Simulation summary

formula; symmetry; case; functional; remark; result; experiment
rhombohedral GaAlN2(11-20); R3m; d_slab = 4.7 Å; HSE06@PBE; -; theoretical lowest direct bandgap 2.659 eV; -
orthorhombic BiCrS2Br2; Pmm2; -; DFT (LDA); doubtful: it includes the strain energy of another functional's geometry; formation enthalpy -0.70 eV/atom; -
monoclinic Cd2ZnHgSe4; Pc; -; DFT-r2SCAN; doubtful: it includes the strain energy of another functional's geometry; formation enthalpy -0.64 eV/atom; -
trigonal MgHgO2(11-20); P3m1; d_slab = 6.7 Å; DFT-PBEsol; -; "nearest-neighbor distance averaged over all atoms 1.987 Å; slab thickness between the outermost nuclei 5.680 Å; minimum nearest-neighbour distance 1.908 Å"; -
monoclinic Ge5STe4; Cm; -; HSE06@PBE; -; theoretical lowest direct bandgap 0.672 eV; -
WSSe; Cm; sheet, 2 layers; vdW-DF-cx; doubtful; IP 5.24 eV; -
monoclinic VPd3Ni2Si2Ge; Pm; -; DFT-PBE; doubtful: it includes the strain energy of another functional's geometry; formation enthalpy -0.41 eV/atom; -
TlPbI3; Cmcm; -; DFT-r2SCAN; -; "cell length a 4.662 Å; unit-cell edge length b 15.23 Å; unit-cell edge length c 11.90 Å; D_calc 6.226 g/cm^3; nearest-neighbor distance averaged over all atoms 3.285 Å; average distance between Pb and its 6 nearest neighbours 3.241 Å"; a = 4.622, b = 14.871, c = 11.814 Å (295 K, powder X-ray diffraction, on the paper's own axes), density 6.6 g/cm³ (measured density)
orthorhombic Zr2SiGe(100); Pmn21; d_slab = 5.7 Å; r2SCAN+D3(BJ); -; electron work function 3.72 eV; -
C49-TiSi2; -; neutral Ti-site vacancy, 30-atom supercell; DFT-PBEsol; -; near-Fermi-level density of states (DOS, window half-width ≈ 0.4 eV) 0.287 states/eV per atom; -
orthorhombic AlGa3As3Sb; Pmm2; -; PET-MAD-S 1.6 (machine-learned potential); -; bulk elastic modulus 61 GPa; -
trigonal InGaAs2(11-20); P3m1; d_slab = 6.3 Å; r2SCAN+D3(BJ); -; IP 5.47 eV; -